Calculated properties

Calculations on GdAg3Br6 [C2, monoclinic] with HSE06 yield a calculated electronic band gap of 3.29 eV.
With HSE06 with spin-orbit coupling, we obtain for Ba2Bi2O5 [P2_1/c, monoclinic] a calculated electronic band gap of 2.70 eV.
With HSE06, we obtain for SrBeSbH [P4/nmm] a calculated electronic band gap of 1.04 eV.
Calculations on V5S8 [C2/m] with HSE06 yield a calculated electronic band gap of 0.97 eV.
With r2SCAN, we obtain for NaTbO2 [I4_1/amd, tetragonal] (remark: 4f levels left out) a calculated electronic band gap of 4.81 eV.
Calculations on DyMoB4 [Pbam, orthorhombic] with HSE06 (remark: 4f levels left out) yield a calculated electronic band gap of 0.48 eV.
With GW (G₀W₀@r²SCAN), we obtain for MgB4 [Pnma, orthorhombic] (start: r²SCAN) a calculated electronic band gap of 0.79 eV.
With HSE06, we obtain for BaReN3 [C2/c, monoclinic] a calculated electronic band gap of 2.79 eV.
Calculations on ScPt7 [Fm-3m, cubic] with r2SCAN yield a calculated electronic band gap of 0.00 eV.
Calculations on Ca2MgMoO6 [P21/c] with r2SCAN yield a calculated electronic band gap of 2.94 eV.
Calculations on Cd2ZnTe2Se [Cmc21] with DD-RSH-CAM with spin-orbit coupling yield a calculated electronic band gap of 1.98 eV.
In experiments on Sr2CaWO6 (P21/c), the band gap is 3.6 eV (powder, diffuse reflectance). With r²SCAN+rVV10, we obtain for Sr2CaWO6 [P21/c] a calculated electronic band gap of 3.59 eV.
With HSE06, we obtain for Sc3Cu3Sb4 [I-43d, cubic] a calculated electronic band gap of 0.56 eV.
With G0W0 with spin-orbit coupling, we obtain for Mg6HfS8 [Fm-3m, cubic] a calculated electronic band gap of 4.03 eV.
With HSE06, we obtain for SbSe2 [C2/m, monoclinic] a calculated electronic band gap of 1.19 eV.
Calculations on Ag8PtIn7Te8Se8 [P1] with HSE06 yield a calculated electronic band gap of 0.40 eV.